Calculated properties

Q: What does r2SCAN give for SrInSiH [P3m1]?
A: The electron effective mass is 0.26 m_0.

Task: estimate the PET-OMAD-S (machine-learned potential) result for CaMgScIn [F4̄3m].
Answer: cell volume per atom 24.5 Å3/atom

Q: What does HSE06 give for Ca2Cu [I4/mmm]?
A: The calculated VBM–CBM gap is 0.00 eV.

Task: estimate the r2SCAN result for TiAl3-type NbGa₃ (+0.8% uniaxial strain parallel to [001]).
Answer: strain averaged over the two transverse directions -0.117 %

Task: estimate the r2SCAN result for Mg2Hg5S7 [R3m] (+3% shear strain between [0001] and [1-100]).
Answer: E_strained − E_unstrained 0.993 meV per atom and shear stress τ 0.427 GPa

Q: What does rVV10 give for NbTe₂Br₂ [P1̄] (+4.5% biaxial strain parallel to (001))?
A: The cell volume per atom is 31.6 Å3/atom.

Q: What does PBEsol give for TiMo5RuAg [Pmm2]?
A: The cell volume per atom is 15.3 Å3/atom.

Task: estimate the PBEsol result for BiAlO3 [P4mm].
Answer: cell volume per atom 11.7 Å3/atom

Task: estimate the PBEsol result for SnPbGe₂ [Pmc2₁] (under biaxial strain of +1.6% in the (001) plane, other dimensions fixed) (remark: without LO-TO splitting).
Answer: ω_max(Γ) 210 cm^-1

Q: What does PBEsol+DMFT give for CoAl₅ [I4/mcm]?
A: The calculated VBM–CBM gap is 0.00 eV.

Q: What does r2SCAN give for HfIr₂In [P4/mmm]?
A: The product of resistivity and electron mean free path in the ab plane is 56.95 10⁻¹⁶ Ω m² and the ρ0 × λ (∥ c) is 6.561 10⁻¹⁶ Ω m².

Task: estimate the PBEsol result for AgCdAsO4 [I-4] (remark: without LO-TO splitting).
Answer: ω_max(Γ) 778 cm^-1

Q: What does PBEsol+DMFT give for ordered Pd₂Si₀.₅Ge₀.₅ [Imma]?
A: The maximum dynamically screened moment of a d shell in the paramagnetic state is 0.000 Bohr magnetons, the largest instantaneous d-shell magnetic moment is 0.738 Bohr magnetons and the quasi-particle mass in units of the bare band mass is 1.017.

Q: What does rigid-ion Morse (force field) give for Sr5MgO6 [C2/m]?
A: The bulk modulus B0 is 80 GPa.

In the lab, unstrained BN (zinc blende (cubic), F-43m) shows a highest zone-centre phonon of 1056 cm⁻¹ (Raman scattering).
Q: What does r2SCAN give for BN [F4̄3m] (+0.5% biaxial strain parallel to (111)) (remark: without LO-TO splitting)?
A: The ω_max(Γ) is 1041 cm^-1.

Task: estimate the r2SCAN result for LaScO₃ [P6̄m2].
Answer: electron effective mass 0.56 m_0